DFT results

formula & space group & case & functional & average volume per atom [Å³/atom] & experiment \\
\hline
Be2HgZn2Se5 & R3m & -0.75% uniaxial strain along [11-20] & PBEsol & 21.3 & - \\
Pd3Ir & Pm-3m & - & r2SCAN+rVV10 & 14.6 & - \\
Ge6Se5Te & C2/m & +0.5% uniaxial strain along [010] & PBEsol & 22.2 & - \\
Sc2Te3 (scandium sesquitelluride) & Fddd & - & vdW-DF2 & 32.8 & volume 29.41 Å³/atom (298 K, diffraction) \\
PtPdCo6Si4 & Pm & - & r2SCAN & 11.5 & - \\
Fe5Hf4Sc & P4/mmm & - & MS-B86bl & 15.1 & - \\
Ge4SSe2Te & Pm & - & rev-vdW-DF2 & 24.3 & - \\
Al2In2Li4Se3S5 & P1 & - & PBEsol & 22.3 & - \\